First-principles data

TASK run on bromoform (CHBr₃) (space group #173), at 1.5 GPa finished: calculated minimum direct band gap = 4.689 eV
r2SCAN meta-GGA run on NaSrRhF6 (space group P312), +2.4% biaxial strain in the (0001) plane finished: calculated minimum direct band gap = 2.659 eV
DFT (PBEsol) run on YLuC₃N₆ (space group #8) finished: calculated minimum direct band gap = 2.580 eV
HSE06+D3(BJ) run on niobium(V) iodide (space group #2) finished: calculated minimum direct band gap = 1.466 eV, mh* (harmonic average over directions) = 0.795 m_e
HSE06 hybrid DFT run on ScLaAl₂O₆ (space group #164) finished: calculated minimum direct band gap = 5.456 eV
SCAN0 run on ordered SnMgS₀.₅Se₁.₅ (space group #156) finished: calculated minimum direct band gap = 2.632 eV
DFT-LDA run on ilmenite cadmium metastannate, +2% uniaxial strain along [11-20], other dimensions held finished: calculated minimum direct band gap = 0.941 eV; vs experiment: unstrained CdSnO3 (ilmenite, R-3): band gap 3.07 eV
rev-vdW-DF2 run on PdPbCl6 (space group R-3m) finished: calculated minimum direct band gap = 0.765 eV
HSE12s run on CsScS2 (space group P63/mmc), on the lattice of CsTmS2 finished: calculated minimum direct band gap = 3.586 eV
GW (G0W0 from r2SCAN) run on SiC (space group P3m1) finished: calculated minimum direct band gap = 3.985 eV; vs experiment: SiC (3C, F-43m): smallest direct gap 5.8 eV (X5v-X1c critical point transition, assigned with band calculation, reflectivity)
HSE06+D3 run on C₅H₅ClIN (space group #11), -1.5% uniaxial strain along [001] finished: calculated minimum direct band gap = 3.111 eV, mh* (harmonic average over directions) = 3.220 m_e
LC-ωPBE run on SiSSe (space group #14), +1% uniaxial strain along [001] finished: calculated minimum direct band gap = 8.964 eV, median optical transition energy = 13.03 eV
DFT-LDA run on CBr₃F₃Ge (space group #12) finished: calculated minimum direct band gap = 3.354 eV
DD-RSH-CAM run on Ba₂SrI₆ (space group #189), -0.8% uniaxial strain along [11-20] finished: calculated minimum direct band gap = 4.486 eV
PBEsol0 run on O1-nickel(IV) oxide, +0.8% uniaxial strain along [1-100] finished: calculated minimum direct band gap = 3.594 eV
GW (G0W0 from r2SCAN) run on ordered Hf₀.₇₅Ti₀.₂₅S₂, freestanding sheet finished: calculated minimum direct band gap = 2.418 eV
HSE06+D3 run on C₁₂H₆N₂O₂S (space group #14), at 4 GPa finished: calculated minimum direct band gap = 3.036 eV, mh* (harmonic average over directions) = 1.773 m_e
r2SCAN meta-GGA run on sodium lanthanum titanate (space group #123), on the lattice of NaLaSn2O6 finished: calculated minimum direct band gap = 2.371 eV
r2SCAN meta-GGA run on Ca₂PtO₄ (space group #65), at 12 GPa finished: calculated minimum direct band gap = 2.019 eV
DFT (PBEsol) run on R-phase bismuth iron oxide, +1.8% shear strain between [1-100] and [11-20] finished: calculated minimum direct band gap = 0.859 eV
GFN1-xTB (tight binding) run on Ag₅FCl₄ (space group #139), on the lattice of Ag5FBr4 finished: calculated minimum direct band gap = 2.013 eV
HSE06 hybrid DFT run on Bi₂Ge₂O₇ (space group #227), on the lattice of Bi2Sn2O7 finished: calculated minimum direct band gap = 3.441 eV
CAM-B3LYP run on trisilver arsenate (space group #161), +0.5% uniaxial strain along [11-20] finished: calculated minimum direct band gap = 4.635 eV; vs experiment: unstrained Ag3AsO4 (P-43n): band gap 1.55 eV (powder, diffuse reflectance)
HSE06 hybrid DFT run on Zr₂Pd₂InP (space group #122) finished: calculated minimum direct band gap = 0.726 eV
r2SCAN meta-GGA run on ZrMo₂S₈ (space group #164) finished: calculated minimum direct band gap = 0.809 eV
QSGW run on B₄P₃As (space group #121), -2% uniaxial strain along [001] finished: calculated minimum direct band gap = 1.857 eV
evGW@r2SCAN run on Mg3HgZn2S6 (space group Cm) finished: calculated minimum direct band gap = 3.655 eV
HSE06 hybrid DFT run on Sr₂ZnO₃ (space group #164) finished: calculated minimum direct band gap = 4.094 eV
HSE06 hybrid DFT run on Mg₃HgZn₃O₇ (space group #160) finished: calculated minimum direct band gap = 1.197 eV
HSE06+D3 run on CAl4Cl6O (space group R3m), at 1 GPa finished: calculated minimum direct band gap = 3.339 eV
PBEsol+D3(BJ) run on BeAs₂ (space group #15), -0.8% biaxial strain in the (001) plane finished: calculated minimum direct band gap = 0.327 eV
DD-RSH-CAM run on C₄Cl₃CoO₄Ge (space group #146), at 0.5 GPa finished: calculated minimum direct band gap = 7.136 eV